DFT results

- tetragonal Br5Pb2Rb in I4/mcm, #140: r2SCAN+rVV10 K_0 21 GPa
- tetragonal AgPtW in P4/nmm, #129: PBEsol K_0 214 GPa
- rhombohedral InP2S2Sc2Zr in R-3m, #166: r2SCAN K_0 75 GPa
- AgBiI4 in P2/c: r2SCAN+D4 K_0 14 GPa
- AgCuO2 in C2/m: r2SCAN+U+rVV10 K_0 85 GPa [observed: bulk modulus = 118.2 GPa (high-pressure X-ray powder diffraction to 36 GPa)]
- CaIrSi in P4/nmm: PBEsol K_0 83 GPa
- AgTa2S4 in P63/mmc: r2SCAN+rVV10 K_0 83 GPa
- monoclinic As2Ca2O7 in C2, #5: r2SCAN K_0 88 GPa
- tetragonal BrNbO2 in P4/n, #85: r2SCAN K_0 32 GPa
- tetragonal Cd2Ga2Ni3 in I4/mmm, #139: r2SCAN K_0 120 GPa
- orthorhombic Ba2Ge4Pd5 in Cmce, #64: r2SCAN K_0 84 GPa
- In2HfO5 in Pnma: r2SCAN K_0 161 GPa
- monoclinic BiNaO3Sr in P2_1/c, #14: r2SCAN+rVV10 K_0 47 GPa
- hexagonal PdTbTl in P-62m, #189: r2SCAN K_0 93 GPa
- tetragonal B2Ti in I4_1/amd, #141: r2SCAN K_0 267 GPa [observed: B2Ti (P6/mmm): bulk modulus = 250 GPa (single crystal, 300 K, rectangular parallelepiped resonance)]
- Li4Ba6Mg2NF17 in P4/mmm: r2SCAN K_0 82 GPa
- MgZnAlO2(BO3) in P2/m: r2SCAN K_0 189 GPa
- hexagonal CoSi2Ti6 in P-62m, #189: r2SCAN+rVV10 K_0 150 GPa
- rhombohedral As5Au2CsLa8Sn2Te2 in R-3m, #166: r2SCAN+rVV10 K_0 60 GPa
- orthorhombic Cr2N in Pbcn, #60: r2SCAN K_0 157 GPa [observed: Cr2N (P-31m): bulk modulus = 275 GPa]
- BaB2O4 in C2/c: r2SCAN+rVV10 K_0 67 GPa [observed: BaB2O4 (β, R3): bulk modulus = 60.6 GPa]
- Ba2CdZrO5 in Ima2: r2SCAN K_0 104 GPa
- orthorhombic B5C2N3Na2 in C222_1, #20: r2SCAN K_0 113 GPa
- wurtzite-derived BeCN2: r2SCAN K_0 327 GPa
- trigonal Au2Mg4O3 in P-3m1, #164: r2SCAN K_0 133 GPa
- Sr2CoUO6 in P21/c: r2SCAN+U K_0 127 GPa
- monoclinic Bi30GeIn32Te in Cm, #8: r2SCAN+rVV10 K_0 35 GPa
- monoclinic Co3Ni2Pt in C2/m, #12: r2SCAN K_0 222 GPa
- orthorhombic NdO4Ta in I222, #23: PBEsol K_0 120 GPa
- monoclinic Al2Ga2MgSe6Te2Zn in P2, #3: r2SCAN+rVV10 K_0 41 GPa
- cubic Pd2Rb in Fd-3m, #227: PBEsol K_0 73 GPa
- tetragonal LiMgMn2Te4 in I-4, #82: r2SCAN K_0 32 GPa